Compound; Space group; System; Method; Remark; ω_max(Γ) [cm-1]; lab value
NaAu2; Fd-3m; -; SevenNet-l3i5 (machine-learned potential); without LO-TO splitting; 186; -
As2Se3; -; sheet, +0.8% uniaxial strain along a shortest lattice vector; GGA-PBEsol; without LO-TO splitting; 289; -
NbV; Pm-3m; -; PET-OMat-S (machine-learned potential); without LO-TO splitting; 233; -
Al4Ga3P5As2; R3m; -; PET-OMAD-S (machine-learned potential); without LO-TO splitting; 456; -
W2Mo2Ge3Si5; Pm; -; MACE-MPA-0 (machine-learned potential); without LO-TO splitting; 364; -
c-elemental silicon; -; -; GGA-PBE; without LO-TO splitting; 503; highest zone-centre phonon 520 cm⁻¹ (diamond cubic, single crystal, micro-Raman)
ordered AlP0.2As0.8; I-4; (001) biaxial strain, ε = -4.5%; GGA-PBEsol; without LO-TO splitting; 438; -
4H-germanium carbide; -; -; GFN1-xTB (tight binding); without LO-TO splitting; 685; -
HfNbC2; P4/mmm; -; r²SCAN; without LO-TO splitting; 615; -
TaAl; P4/mmm; -1% uniaxial strain along [001]; GGA-PBE; without LO-TO splitting; 302; -
WVS4; P-6m2; -; rev-vdW-DF2; without LO-TO splitting; 422; -
MgZnSc4O8; F-43m; -; MACE-MPA-0 (machine-learned potential); without LO-TO splitting; 588; -